Simulation summary

PBE run on zincblende indium bismuthide, (110) surface, 4.8-Å-thick slab finished: electron affinity = 3.61 eV
r2SCAN run on indium nitride (InN), (10-10) surface, 12.4-Å-thick slab finished: electron affinity = 4.92 eV; vs measured: InN (P63mc): electron affinity 5.8 eV (approximate value)
PBE run on In2AlN3 (Cmc21), (100) surface, 10.3 Å film finished: electron affinity = 4.36 eV
PBE+D3 run on CaMgF4 (Cmmm), (010) surface, 7.1 Å film (remark: doubtful: the cell isn't fully relaxed) finished: electron affinity = 2.68 eV
HSEsol run on cuprous oxide (Cu2O) (No. 224), (111) surface, 7.3-Å-thick slab finished: electron affinity = 3.84 eV; vs measured: Cu2O (Pn-3m): electron affinity 3.1 eV (approximate value)
PBE run on B1 scandium nitride, (110) surface, 6.4-Å-thick slab finished: electron affinity = 2.53 eV
r2SCAN+D3(BJ) run on orthorhombic antimony trisulfide, sheet, 1 monolayer finished: electron affinity = 4.05 eV
AM05 run on CdSiCS (P3m1), (11-20) surface, 8.3 Å film finished: electron affinity = 3.78 eV
LDA run on F4 Pb1 Sr1 (No. 166), (11-20) surface, 8.4-Å-thick slab finished: electron affinity = 1.98 eV
PBE+D3(BJ) run on ordered Sn0.5Si0.5O2 (No. 113), (100) surface, 9.1-Å-thick slab finished: electron affinity = 5.52 eV
SCAN run on Br1 I1 Pb1 (No. 156), sheet, thickness of 4 layers (remark: doubtful) finished: electron affinity = 4.86 eV
LDA run on Ga2 In1 Se3 (No. 8), sheet, thickness of 2 layers (remark: doubtful) finished: electron affinity = 4.54 eV
revPBE run on B2 cesium chloride, (110) surface, 14.4-Å-thick slab finished: electron affinity = 0.88 eV
WC run on ordered Mg0.4Zn0.6S (No. 160), (11-20) surface, 7.7-Å-thick slab finished: electron affinity = 3.14 eV
PBE run on silica (SiO2), (001) film, ~9 Å thick, outermost O replaced by S finished: electron affinity = 4.13 eV
B3LYP run on orthorhombic lanthanum scandate (No. 62), (100) surface, 8.6-Å-thick slab finished: electron affinity = 1.59 eV
PBE run on wurtzite aluminum arsenide (No. 186), (10-10) surface, 6.9-Å-thick slab finished: electron affinity = 3.66 eV; vs measured: AlAs (zincblende, F-43m): electron affinity 3.5 eV (298 K)
PBE run on Al1 Hg1 In1 O4 (No. 160), (11-20) surface, 5.0-Å-thick slab finished: electron affinity = 5.04 eV
HSE06@PBE run on cubic rubidium sulfide, (111) surface, 4.5-Å-thick slab finished: electron affinity = 1.11 eV
PBEsol run on ordered Mg0.5Zn0.5O (No. 160), (11-20) surface, 8.1-Å-thick slab finished: electron affinity = 3.63 eV
PBEsol run on ordered Ga0.2Al0.8P0.8As0.2 (No. 160), (11-20) surface, 5.8-Å-thick slab finished: electron affinity = 5.20 eV
PBEsol run on zinc-blende InP (F-43m), (110) surface, 12.5 Å film finished: electron affinity = 4.11 eV; vs measured: electron affinity 4.4 eV ((110) face, derived from the photoelectric threshold)
PBE run on ordered AsSbS1.5Te1.5 (No. 12), (010) surface, 6.0-Å-thick slab finished: electron affinity = 4.70 eV
HSE06@PBE run on Ga3AlAs3Sb (Cm), (010) surface, 6.1 Å film finished: electron affinity = 4.64 eV
LDA run on zinc germanium nitride (ZnGeN2) (No. 14), (010) surface, 9.6-Å-thick slab finished: electron affinity = 4.55 eV
LAK run on magnesium oxide (MgO), (110) surface, 4.5-Å-thick slab finished: electron affinity = 3.04 eV; vs measured: MgO (rocksalt, Fm-3m): electron affinity 0.85 eV (300 K)
SCAN run on InGaSeTe (R3m), sheet, 3 layers (remark: doubtful) finished: electron affinity = 5.06 eV
rSCAN run on Bi1 In2 Sb1, (11-20) film, ~7 Å thick ({110} of the parent cubic lattice) finished: electron affinity = 4.24 eV
HSE06 run on MgZn2Te3 (P3m1), (11-20) surface, 8.9 Å film finished: electron affinity = 3.22 eV
HSE06 run on ordered W0.5Mo0.5Se2 (No. 51), sheet, thickness of 2 layers finished: electron affinity = 3.74 eV
TPSS run on In5P3As2 (I-4m2), (100) surface, 8.6 Å film finished: electron affinity = 3.97 eV
HSE06@PBE run on Ga1 In1 S3 (No. 161), (11-20) surface, 9.5-Å-thick slab finished: electron affinity = 5.23 eV